Computed values

formula	space group	system	method	remark	result	lab value
Dy2S3	Pnma	geometry optimized with r2SCAN	r²SCANh	4f levels left out	calculated smallest valence-to-conduction band separation at the same k-point 1.59 eV	band gap 1.77 eV (orthorhombic)
Ag2MoO4	Fd-3m	geometry optimized with r2SCAN	DD-RSH-CAM with spin-orbit coupling	-	calculated VBM–CBM gap 4.62 eV	optical gap 3.38 eV (the highest of five samples, the lowest being 3.30 eV, at an unstated temperature, by diffuse reflectance, on a powder)
cubic CsPbCl3	Pm-3m	-	vdW-DF2	-	shear modulus of a randomly oriented polycrystal 9.23 GPa; isotropic modulus of elasticity E 24.4 GPa; effective isotropic Poisson ratio 0.319; single-crystal elastic constant C11 50.8 GPa; single-crystal elastic constant C12 8.2 GPa; single-crystal elastic constant C13 8.2 GPa	shear modulus 5.67 GPa (cubic perovskite, 323 K, Hill average of single-crystal constants, pulse ultrasonic elastic constants), Poisson's ratio 0.373 (cubic perovskite, single crystal, 323 K, isotropic Hill average from single-crystal elastic constants, ultrasonic pulse)
beta-NaFeO2-type LiInS2	-	geometry optimized with r2SCAN	HISS	-	calculated VBM–CBM gap 3.81 eV	band gap 3.56 eV (295 K, optical transmittance)
Lu	P63/mmc	-	optB86b-vdW	-	total magnetic moment per atom 0.00 μB/atom	-
Tl2Ba2CaCu2O8	I4/mmm	-	HSEsol	in its own antiferromagnetic order	total magnetic moment per atom 0.00 μB/atom	-
A15 Mo3Al	-	-	r²SCAN+rVV10	-	cohesive energy 5.69 eV atom⁻¹	-
rock salt CsF	Fm-3m	-	r²SCAN+rVV10	-	shear modulus of a randomly oriented polycrystal 11.2 GPa; isotropic modulus of elasticity E 29.8 GPa; effective isotropic Poisson ratio 0.329; single-crystal elastic constant C11 59.5 GPa; single-crystal elastic constant C12 13.7 GPa; single-crystal elastic constant C13 13.7 GPa	shear modulus 9.61 GPa (NaCl structure, polycrystal, 298 K, Voigt-Reuss-Hill average of single-crystal constants, from single-crystal elastic constants), Young's modulus 25.41 GPa (NaCl structure, polycrystal, 298 K, Voigt-Reuss-Hill average of single-crystal constants, from single-crystal elastic constants), Poisson's ratio 0.323 (NaCl structure, polycrystal, 298 K, Voigt-Reuss-Hill average of single-crystal constants, from single-crystal elastic constants), C11 44.06 GPa (NaCl structure, single crystal, 298 K, adiabatic, ultrasonic), C12 12.45 GPa (300 K)
C14 HfAl2	-	-	r²SCANh	-	volume per atom 17.1 Å3/atom	-
B11 TiAu	P4/nmm	-	vdW-DF-cx	-	volume per atom 16.5 Å3/atom	TiAu (Pm-3m): volume 17.23 Å³/atom (diffraction)
ScAlO3 perovskite	Pnma	-	r2SCAN meta-GGA	-	cohesive energy 6.80 eV atom⁻¹	-
PbVO2(SeO3)F	Pbca	-	DFT (PBE)	-	volume per atom 15.3 Å3/atom	volume 14.46 Å³/atom (293 K, diffraction)
CrBr3	R-3	-	PBE+U	-	volume per atom 32.5 Å3/atom	volume 25.74 Å³/atom (diffraction)
orthorhombic BeSiN2	Pna21	-	B3LYP	-	calculated VBM–CBM gap 7.19 eV	-
beta-pyrochlore CsOs2O6	-	-	r2SCAN meta-GGA	-	spin moment of osmium 0.65 μB	-
YAB (YAl3(BO3)4)	R32	-	RPBE, Reuss's bound, as under hydrostatic pressure	-	bulk modulus 165 GPa	-